Computed values

[PBEsol] IrYF6 (R-3): orientationally averaged electronic relative permittivity εr,∞ = 2.643, isotropically averaged refractive index n(λ → ∞) = 1.626, optical anisotropy Δn (ne − no) = 0.037
[PBEsol] ordered In₀.₅Sc₀.₅N (P-3m1): G_Hill = 61.38 GPa, Young's modulus E in the Hill approximation = 162.8 GPa, single-crystal elastic constant C11 = 222.3 GPa, single-crystal elastic constant C12 = 152.9 GPa, single-crystal elastic constant C13 = 104.1 GPa
[r²SCAN+rVV10] Sn₂GeZnSe₄ (Pm): formation enthalpy = -0.43 eV/atom
[PBEsol] CaYCo₂Si (Imm2): density of states within about 0.2 eV of the Fermi energy = 0.677 states/eV per atom, G_Hill = 37.18 GPa, Young's modulus E in the Hill approximation = 97.32 GPa, Poisson's ratio (Voigt–Reuss–Hill average) = 0.309, speed of sound (longitudinal, polycrystalline) = 5.057 km/s, polycrystalline shear wave velocity = 2.660 km/s
[PBEsol] BeCd3S4 (I-42m): single-crystal elastic constant C13 = 59.67 GPa, single-crystal elastic constant C33 = 88.22 GPa, single-crystal elastic constant C44 = 33.95 GPa, Poisson's ratio (Voigt–Reuss–Hill average) = 0.341, speed of sound (longitudinal, polycrystalline) = 4.735 km/s, polycrystalline shear wave velocity = 2.324 km/s
[HSE06+D3(BJ)] Bi3InS6 (R-3m), R-3m order with 0% unlike pairs: computed E_gap = 1.02 eV
[PBEsol+DMFT] Fe₂CoAlC (P4/mmm), at p = 3 GPa: computed E_gap = 0.00 eV
[WC] Ir₃Pt₅ (P4/mmm) (remark: doubtful): density of states within about 0.2 eV of the Fermi energy = 1.623 states/eV per atom
[r2SCAN] TaRu₈ (I4/mmm): density of states within about 0.2 eV of the Fermi energy = 1.058 states/eV per atom
[HSE06] FrAg₃S₂ (P-3m1): volume = 34.5 A^3/atom
[r2SCAN] SrNi₂Pb₂ (I4/mmm): volume = 23.1 A^3/atom
[HSE06] La2GeI2 (R-3m), at 4 GPa: computed Eg (direct) = 0.535 eV
[PBEsol] La₆YSe₈ (Fm-3m): formation enthalpy = -2.00 eV/atom
[rSCAN] BaFePtO₆ (P-31c), FM ordering: net magnetic moment μ = 0.23 μB/atom
[r2SCAN] Ba₂SrAl₂SnO₉ (P-3m1), +1.5% biaxial strain parallel to (0001): perpendicular strain ε⊥ along the (0001) normal = -0.960 %
[revTPSS] CoSn₂ (I4/mcm), [100] axis strained uniaxially by +3%: density of states within about 0.2 eV of the Fermi energy = 0.482 states/eV per atom
[MACE-MPA-0 (machine-learned potential)] Sc₂PtCoGa₄ (Amm2): formation enthalpy = -0.71 eV/atom
[r2SCAN] MgCuZn₂O₄ (I-42m), at p = 6 GPa: density of states within about 0.2 eV of the Fermi energy = 0.579 states/eV per atom, spin polarisation of the electronic states near the Fermi level = -99.90 %, maximum site-projected spin moment = 0.602 μ_B
[TASK] ZnWO₄ (I4₁/a): computed Eg (direct) = 2.935 eV
[N12-SX] Cd₄Hf₃SnO₁₂ (P-1): computed Eg (direct) = 3.858 eV, median photon energy hν for optical transitions = 9.864 eV
[r²SCAN+D3(BJ)] C₃₄H₂₆ (P-1), at p = 0.5 GPa: volume = 9.0 A^3/atom [experimental value: C34H26 (P-1) at ambient pressure: volume = 10.18 Å³/atom (293 K, diffraction)]
[r2SCAN] Au3PdIn2 (P3m1) (remark: doubtful: it includes the strain energy of another functional's geometry): formation enthalpy = -0.14 eV/atom
[EAM (force field)] Ta₃Mo₅ (P4/mmm): single-crystal elastic constant C44 = 102.2 GPa, Poisson's ratio (Voigt–Reuss–Hill average) = 0.317, speed of sound (longitudinal, polycrystalline) = 5.283 km/s, polycrystalline shear wave velocity = 2.736 km/s, θD from elastic constants = 358.9 K
[PBEsol] Tl₆Fe₂O₅ (Cm), in the unit cell of K₆Fe₂O₅: net magnetic moment μ = 0.00 μB/atom
[PBEsol] BaPbRhGe₂ (I4mm): incompressibility = 78 GPa
[PBEsol] TaSi₅C₆ (P-4m2): volume = 11.0 A^3/atom
[r2SCAN] CaMn₂O₃ (Cmmm): volume = 12.4 A^3/atom
[MACE-MPA-0 (machine-learned potential)] Hf₂CrIr₂CuGa₂ (P-4m2): volume = 15.6 A^3/atom
[PBEsol] MnHgF₂ (C2/m), +3% biaxial strain parallel to (001): volume = 18.9 A^3/atom
[TPSS] Ca₂Au₄GaGe₃ (P-4m2), [001] axis strained uniaxially by +0.5%: density of states within about 0.2 eV of the Fermi energy = 0.406 states/eV per atom
[GFN1-xTB (tight binding)] B₅PAs₃Sb (R3m), +2% biaxial strain parallel to (10-10): computed E_gap = 0.65 eV
[MACE-MPA-0+D3(BJ) (machine-learned potential)] In7GaTe3Se5 (P3m1), +1.5% biaxial strain in the (0001) plane: strain energy = 2.829 meV atom⁻¹, average of the two in-plane principal stresses (tension taken as positive) = 0.940 GPa